DFT results

1. AlAg2Y3(110) slab in P4/mmm, tetragonal, thickness t = 7.5 Å: PET-OMAD-S (machine-learned potential) surface energy 1.04 J m-2
2. ordered Nb2W2.5Mo0.5 in P4/mmm, tetragonal: SevenNet-l3i5 (machine-learned potential) stiffness matrix element C44 53.49 GPa, Poisson's ratio (Hill) 0.394, longitudinal wave velocity of the polycrystalline aggregate 4.840 km/s, shear sound speed (polycrystalline) 2.028 km/s, θ_D^el 266.4 K
3. AuAgCoY8 in Cm, monoclinic: DFT-r2SCAN mass density 6.098 g/cc, average nearest-neighbor distance 2.865 Å, lattice constant a 17.45 Å, b lattice parameter 5.190 Å, c lattice constant 6.766 Å, angle β between the conventional lattice vectors a and c 107.2 deg
4. BaAuNiSn2, (100) film, about 9 Å thick (on the ordered crystal's own axes), with Ge for the outermost Sn: DFT-r2SCAN DOS within ~0.2 eV of E_F 0.663 states/eV per atom
5. copper sulfate in P-42c, tetragonal, neutral O_i, 24 atoms/cell: DFT-PBEsol maximum host-atom displacement Δr_max 0.651 Å
6. CaLaAl2Si2 in P-3m1, neutral Ca vacancy, 24-atom cell: GAM (remark: doubtful: it relaxed to a cell whose proportions differ from the given one's by over 8%) DOS within ~0.4 eV of E_F 0.532 states/eV per atom
7. rutile tin dioxide in P42/mnm, tetragonal, Ru_Sn, 1 of 8 replaced: GW (G₀W₀@r²SCAN) calculated largest energy gap near the Fermi level 2.002 eV, calculated ε(lowest unoccupied) − ε(highest occupied) 2.002 eV; vs expt.: undoped SnO2 (P42/mnm): band gap 3.6 eV (300 K, optical)
8. MgZn3SeTe3 in Cm, (010) surface, 6.4 Å film: PET-OMAD-S (machine-learned potential) surface energy 0.29 J m-2
9. PdIrGe2 in Pmn21, orthorhombic: DFT-HSE06 calculated band gap 0.00 eV
10. PdCoZr4 in P4/mcc, tetragonal, neutral Zr_Pd, 24 atoms/cell: DFT-HSE06 DOS within ~0.4 eV of E_F 0.885 states/eV per atom
11. karrooite (magnesium dititanate), W_Mg, 1 of 6 replaced: DFT-r2SCAN (remark: doubtful: differences from other cells or methods may come from unequal k-meshes, smearings or other settings) maximum site-projected spin moment 0.914 μB
12. Ba2Pt2In in C2/c, (100) surface, 10.1 Å film: DFT-PBEsol DOS within ~0.2 eV of E_F 0.543 states/eV per atom